Calculated properties

Measurements on SiO2 (P42/mnm) find an optical gap of 8.75 eV (single crystal, 290 K, optical absorption threshold). With GW (G₀W₀@r2SCAN), we obtain for stishovite (silicon(IV) oxide) a calculated band gap of 9.14 eV. Calculations on Tl₅Te₂I (space group I4/mcm) with DFT-HSE06 yield a calculated band gap of 0.69 eV. Calculations on Rb₂AgF₄ (space group Cmce) with DFT-HSE06 yield a calculated band gap of 2.22 eV. Calculations on TiAu₂Zn (space group Fm3̄m) with DFT-r2SCAN yield a calculated band gap of 0.00 eV. With evGW0, we obtain for elpasolite Cs₂KScCl₆ (space group Fm3̄m) a calculated band gap of 8.35 eV. Measurements on CrAs (MnP type, Pnma) find a band gap of 0 eV (a metal, no gap). With DFT-r2SCAN, we obtain for CrAs (space group F-43m) a calculated band gap of 0.00 eV. With r2SCAN+rVV10, we obtain for GdZnAlTe₄ (space group Pnma) a calculated band gap of 0.49 eV. When SbSI (Pnma) is measured, the band gap is 1.9 eV (powder, room-temperature diffuse reflectance). Calculations on SbSI (space group Pnma) with DFT-HSE06 yield a calculated band gap of 2.33 eV. With DFT-r2SCAN, we obtain for Mn₄GeAs (space group P4mm) a calculated band gap of 0.00 eV. Calculations on TmPd6Sb (space group P4/mmm) with DFT-r2SCAN (remark: 4f levels left out) yield a calculated band gap of 0.00 eV. In experiments on NaCuHfS3 (Pnma), the band gap is 1.5 eV (powder, diffuse reflectance). With DFT-HSE06, we obtain for NaCuHfS₃ (space group Cmcm) a calculated band gap of 1.57 eV. Calculations on CoCrO4 (space group I-4) with r2SCAN+U yield a calculated band gap of 1.82 eV. Calculations on ZnBe4O5 (space group Cmc21) with DFT-HSE06 yield a calculated band gap of 6.63 eV. With DFT-HSE06, we obtain for Ba2OS (space group R-3m) a calculated band gap of 3.07 eV. When NaF (Fm-3m) is measured, the band gap is 11.5 eV (approximate). Calculations on sodium fluoride (space group R3m) with DFT-HSE06 yield a calculated band gap of 8.15 eV. Calculations on dilithium manganese silicate (space group P1) with r2SCAN+U yield a calculated band gap of 3.76 eV. With DFT-HSE06, we obtain for YZn₃P₃ (space group R3m) a calculated band gap of 0.74 eV. With DFT-HSE06, we obtain for Ca₅P₈ (space group C2/m) a calculated band gap of 1.88 eV. When Cs2O (R-3m) is measured, the band gap is 2.0 eV (approximate). With DFT-HSE06, we obtain for dicesium oxide (space group Fd3̄m) a calculated band gap of 2.19 eV. Calculations on BaCd₂WO₆ (space group R3) with PBE0 yield a calculated band gap of 4.72 eV. In the lab, Pb3Zn3(TeO6)(PO4)2 (P321) shows a band gap of 4.9 eV (trigonal). Calculations on Pb₃Zn₃(TeO₆)(PO₄)₂ (space group P321) with DFT-HSE06 yield a calculated band gap of 4.72 eV. With DFT-PBE, we obtain for Ge₃Si₂O₁₀ (space group P6̄) a calculated band gap of 4.19 eV. Calculations on Lu6CoI12 (space group R-3) with r2SCAN+U+rVV10 yield a calculated band gap of 1.21 eV. With DFT-r2SCAN, we obtain for anosovite-type tritantalum pentanitride a calculated band gap of 1.60 eV.